compound & space group & functional & bulk modulus B$_{0}$ [GPa] & experimental value \\
\hline
triclinic MgZr(PO$_{4}$)$_{2}$·4H$_{2}$O & P$\bar{1}$, no. 2 & r2SCAN+rVV10 & 40 & - \\
MoO3 & P4/nmm & r2SCAN+U & 108 & - \\
tetragonal Sm$_{4}$Cd$_{3}$ & I4/mmm, no. 139 & DFT (r2SCAN) & 47 & - \\
rhombohedral La$_{3}$BiO$_{6}$ & R$\bar{3}$, no. 148 & DFT (r2SCAN) & 120 & - \\
monoclinic LiMnO$_{4}$ & P2$_{1}$/c, no. 14 & r2SCAN+rVV10 & 40 & - \\
FeCo2 & P4/mmm & DFT (r2SCAN) & 200 & - \\
FeSi-type RuGe & - & DFT (PBEsol) & 197 & - \\
Zr2CdZn2 & P4/mbm & DFT (r2SCAN) & 109 & - \\
ZnAl$_{2}$O$_{4}$ spinel & Fd$\bar{3}$m, no. 227 & DFT (r2SCAN) & 213 & bulk modulus = 201.7 GPa (normal spinel, high-pressure powder X-ray diffraction) \\
monoclinic Ca$_{2}$LaPt$_{2}$ & P2$_{1}$/m, no. 11 & DFT (r2SCAN) & 54 & - \\
monoclinic La$_{2}$C$_{2}$F & C2/m, no. 12 & r2SCAN+rVV10 & 70 & - \\
Sr2CuTeO6 & I4/m & r2SCAN+U & 134 & - \\